[DFT (PBEsol)] Li2SrCrO4 (space group I-42m): Voigt–Reuss–Hill shear modulus = 40.02 GPa, VRH-averaged elastic modulus E = 104.3 GPa, C11 = 177.3 GPa, C12 = 59.03 GPa, C13 = 56.92 GPa, C33 = 114.7 GPa
[rev-vdW-DF2] Sb₃SeS (space group Cmcm, no. 63): computed band gap = 0.00 eV
[hybrid DFT (HSE06)] B1 CdS: computed band gap = 1.23 eV; vs measured: CdS (P63mc): band gap = 2.4 eV (295 K)
[r²SCAN+SOC] Ti-Mn-Pt-Al compound TiMnPtAl (space group F4̄3m, no. 216): computed band gap = 0.49 eV
[DFT (r2SCAN)] Au₂ZnGeS₄ (space group Pmn2₁, no. 31) (remark: doubtful): harmonic mean of the directional hole effective masses = 0.894 m₀
[DFT (r2SCAN)] HfRhPdZn (space group I-4m2): mass per unit volume = 12.20 g/cm3, mean distance to the closest neighbouring atom = 2.741 Å, lattice parameter along the a axis = 4.152 Å, lattice parameter c = 7.161 Å, average distance from the Pd site to its 12 nearest neighbors = 2.806 Å
[DFT (r2SCAN)] titanium niobium antimonide (Ti₂NbSb) (space group Ama2, no. 40), (001) biaxial strain, ε = -0.75%: volume = 17.8 Å³ per atom
[DFT (r2SCAN)] Pu4YCo3 (space group I4/mcm) (remark: doubtful): transverse wave speed cT in a polycrystalline solid = 1.142 km/s, Debye characteristic temperature from elastic data = 138.6 K
[SevenNet-l3i5 (machine-learned potential)] Ba-Ni-Sn compound BaNiSn₂ (space group Cmcm, no. 63): lowest q = 0 optical phonon frequency ν_opt (minus sign if imaginary) = 39.35 cm-1
[SevenNet-l3i5 (machine-learned potential)] Ti-Mo compound TiMo₄ (space group C2/m, no. 12), (010) biaxial strain, ε = +2%: strain energy = 7.661 meV atom⁻¹, mean in-plane stress σ∥ (positive = tensile) = 3.775 GPa
[DFT (r2SCAN)] B1 InSb, pressure: 1 GPa: volume = 27.7 Å³ per atom; vs measured: InSb (F-43m) at ambient pressure: volume = 33.98 Å³/atom (diffraction)
[r²SCAN+rVV10] InB2N3 (space group P63/m): computed band gap = 2.44 eV